{"formula": "TaTiNbW4Cr", "sg": "Cm", "xc": "PBEsol", "volume [Å³ per atom]": 15.5}
{"formula": "C26H10F4S4", "sg": "P2_1/c", "case": "under 1.5 GPa pressure", "xc": "r²SCAN+D3(BJ)", "volume [Å³ per atom]": 10.3, "lab value": "C26H10F4S4 (P21/c) at ambient pressure: volume 11.46 Å³/atom (113 K, diffraction)"}